Calculated properties

compound & space group & theory & remark & result & measured \\
\hline
LiTl2RhCl6 & P-3m1, no. 164 & r2SCAN+rVV10 & - & modulus of elasticity in shear 7.2 GPa; E-modulus 19.5 GPa; Poisson's ratio 0.35; ρ_calc 5.13 g/cm^3; bulk modulus (K) 20.8 GPa; A_U 9.8 & - \\
zirconium tribromide & P63/mcm, no. 193 & r2SCAN+rVV10 & - & energy offset ΔE to the next same-spin valence band 0.00 eV & - \\
C34H20CaO8 & P-1 & r2SCAN+rVV10 & - & ∂E_g/∂p -275 meV/GPa; theoretical band gap volume deformation potential 1.26 eV; theoretical a_V (lowest direct gap) 0.38 eV; bulk modulus (K) 4.6 GPa & - \\
Cs3CeEr3Se8 & R-3m & r2SCAN+rVV10 & - & volume per atom 33 Å3/atom & - \\
La4YS5 & I4/m, no. 87 & r²SCAN & - & avg. Bader vol. (La) 22.6 Å³; avg. Bader vol. (Y) 16.1 Å³; avg. Bader vol. (S) 28.0 Å³ & - \\
Cs2Rb3IO6 & C2/m, no. 12 & r²SCAN & - & elastic constant C44 10.0 GPa; elastic constant C55 21.1 GPa; elastic constant C66 18.0 GPa; elastic constant C15 8.6 GPa; elastic constant C25 -5.1 GPa; elastic constant C35 6.0 GPa & - \\
Y2Sc & C2/m, no. 12 & r²SCAN & metallic, and in good metals electrons carry most of the heat & K/G 1.54; longitudinal wave velocity 4.57 km s⁻¹; speed of sound (transverse waves) 2.70 km s⁻¹; Debye-averaged speed of sound 2.99 km s⁻¹; θ_Debye 285 K; lower limit of lattice thermal conductivity 0.57 W/(m K) & - \\
Li2UCl6 & P-31m, no. 162 & r2SCAN+U & - & energy above the convex hull 10 meV/atom; ρ_calc 3.62 g/cm^3 & - \\
CsHf2(AsO4)3 & R-3c & r²SCAN & - & avg. Bader vol. (Cs) 35.8 Å³; avg. Bader vol. (Hf) 10.0 Å³; avg. Bader vol. (As) 7.5 Å³; avg. Bader vol. (O) 17.1 Å³ & - \\
Mg3Ni & P42/mnm, no. 136 & r²SCAN & - & CIE L* 81; color coordinate a* 1; CIELAB b* -6; C* (CIELAB color) 6 & - \\
Rh2PtSn & P4/mmm, no. 123 & r²SCAN & - & per-atom electron population of the occupied Sn(5p) states 2.5; mean energy of the filled tin 5p states measured from the Fermi level -4.58 eV & - \\
YMnGa4 & Cmcm, no. 63 & r²SCAN & - & net magnetic moment μ 0.0 μ_B/atom & - \\
CaCoIrB2 & I-4m2, no. 119 & r²SCAN & - & DOS at the Fermi level (SOC included) 0.15 per eV per atom; E_coh with spin-orbit coupling 5.59 eV per atom & - \\
Ba2CaMgAl2F14 & C2/c, no. 15 & r²SCAN & - & elastic constant C46 -2.7 GPa & - \\
Sc5CO5 & C2/m, no. 12 & r²SCAN & - & first-neighbor distance r(Sc–O) 2.11 Å; first-neighbor distance r(Sc–C) 2.19 Å & - \\
Rb3Bi2Cl9 & P321, no. 150 & r2SCAN+rVV10 & - & mean net atomic charge of Rb from Bader analysis 0.90 e; mean net atomic charge of Bi from Bader analysis 1.72 e; mean net atomic charge of Cl from Bader analysis -0.68 e & - \\
C5H6N2OS & P21/c, no. 14 & r2SCAN+rVV10 & - & volume per atom 10 Å3/atom & volume 10.01 Å³/atom (100 K, diffraction) \\
NiPdNbTe3 & P21/m, no. 11 & r2SCAN+rVV10 & - & per-atom electron population of the occupied Te(5s) states 1.8; mean energy of the filled tellurium 5s states measured from the Fermi level -11.57 eV; per-atom electron population of the occupied Te(5p) states 4.2; mean energy of the filled tellurium 5p states measured from the Fermi level -3.33 eV & - \\
Ca5Al9 & R-3m & r²SCAN & - & avg. Bader vol. (Ca) 15.3 Å³; avg. Bader vol. (Al) 26.5 Å³ & - \\
CdZnSi2P4 & I-4, no. 82 & r²SCAN & - & electron band mass 0.43 mₑ & - \\
Mg5CuAg4 & P4/mmm, no. 123 & r²SCAN & - & bulk modulus K 72 GPa & - \\
C8F8 & I41/a, no. 88 & r2SCAN+rVV10 shifted to the HSE06 gap & - & direct absorption edge (α = 1 μm⁻¹) 5.59 eV; theoretical offset of the absorption onset above the band gap 0.04 eV; direct absorption edge (α = 10 μm⁻¹) 5.62 eV; direct optical absorption coefficient α at λ = 589 nm 0.00 per μm; maximum theoretical PV efficiency for a 0.5-micrometer-thick absorber (direct absorption only) 0.0 % & - \\
DyPdGe & Imm2, no. 44 & r²SCAN & - & first-neighbor distance r(Pd–Ge) 2.54 Å; first-neighbor distance r(Dy–Pd) 2.94 Å; first-neighbor distance r(Dy–Ge) 2.97 Å & - \\
Ba4Mg(CN2)4F2 & P21/c, no. 14 & r2SCAN shifted to the HSE06 gap & - & direct absorption edge (α = 1 μm⁻¹) 5.20 eV; theoretical offset of the absorption onset above the band gap 0.24 eV; direct absorption edge (α = 10 μm⁻¹) 5.47 eV; direct optical absorption coefficient α at λ = 589 nm 0.00 per μm; maximum theoretical PV efficiency for a 0.5-micrometer-thick absorber (direct absorption only) 0.0 % & - \\